DFT results

According to DFT-PBE, orthorhombic TeSMoO₉ [Amm2] has a volume of 18.9 Å³/atom.
At the TPSS level, tetragonal WTi₂ [I4/mmm] (+1.5% equibiaxial strain in (001)) shows a density of states within about 0.2 eV of the Fermi level of 1.754 states/eV per atom and a mean Fermi velocity of 2.582 10⁵ m/s.
According to DFT-PBE, cubic Sn₃As₄ [I4̄3d] has an energy relative to the P63/m structure of -36.95 meV/atom.
At the DFT-PBEsol level, monoclinic YLuSi₂O₇ [C2] (uniaxial strain ε = +1.6% along [001]) shows a hole mass (harmonic mean over directions) of 2.824 m_e, an energy relative to the unstrained cell of 1.198 meV/atom and a uniaxial stress, positive in tension of 2.049 GPa.
At the DFT-PBEsol level, hexagonal Mn₅Si₃ [P6₃/mcm] shows a lattice constant a of 6.662 Å, a lattice constant c of 4.527 Å, a density of 6.850 g/cm³, a mean distance to the nearest neighbour of 2.281 Å, a shortest distance from Si to its first shell of neighbours of 2.286 Å and a longest distance from Si to its first shell of neighbours of 2.671 Å. In experiments on it, a = 6.898, c = 4.802 Å (hexagonal D8_8) and the density is 6.024 g/cm³ (Mn5Si3 type).
At the WC level, rhombohedral LuCoMnO₄ [R3m] (-4.5% equibiaxial strain in (0001)) shows a density of states within about 0.2 eV of the Fermi level of 0.293 states/eV per atom, a spin polarisation near the Fermi level of -77.27 % and a largest spin moment on one atom of 3.457 μB.
At the DFT-PBE level, cubic ZrTaF₆ [Fm3̄m] shows a density of states within about 0.2 eV of the Fermi level of 0.874 states/eV per atom.
At the DFT-PBE level, rhombohedral MgZn₃HfO₆ [R3m] shows a mean electron mass of 0.33 m_e.
At the DFT-PBEsol level, trigonal ScAl₂N₃ [P3m1] (+2% equibiaxial strain in (0001)) shows a lowest optical phonon at the zone centre (negative if imaginary) of 129.0 cm⁻¹ and a mean electronic relative permittivity of 5.668.
According to DFT-PBE, rhombohedral Mn₃Cu₂O₅ [R3̄m] has an energy of formation of -1.01 eV/atom.
According to DFT-PBE, gamma-tungsten trioxide (uniaxial strain ε = -0.8% along [100]) (remark: doubtful) has a mean electron mass of 0.34 m_e. In experiments on unstrained WO3 (P21/c), the electron mass is 0.9 m_e (298 K, approximate value).
According to DFT-PBE, an isolated sheet of CuSnO₂ (uniaxially strained in-plane by +1.6%, normal to a shortest lattice vector, remaining dimensions unchanged) has a calculated band gap of 0.00 eV.
At the DFT (LDA) level, rhombohedral ordered Na₀.₅Li₀.₅TaO₃ [R3] (uniaxial strain ε = +0.75% along [0001]) shows a calculated smallest direct gap of 3.166 eV.
According to DFT-PBEsol, monoclinic BaTiO₂S [Pm] (uniaxial strain ε = -1.6% along [010]) has a calculated band gap of 1.65 eV.
At the AM05 level, bct tin [I4/mmm] shows a volume of 26.1 Å³/atom. In experiments on Sn (I4/mmm), the volume is 29.51 Å³/atom (diffraction).
According to r²SCAN+D3(BJ), hexagonal MoReSe₄ [P6̄m2] (1.5 GPa) has a lattice constant a of 3.308 Å, a lattice constant c of 12.54 Å, a density of 8.361 g/cm³, a mean distance to the nearest neighbour of 2.514 Å, a shortest distance from Mo to its first shell of neighbours of 2.526 Å and a longest distance from Mo to its first shell of neighbours of 2.526 Å.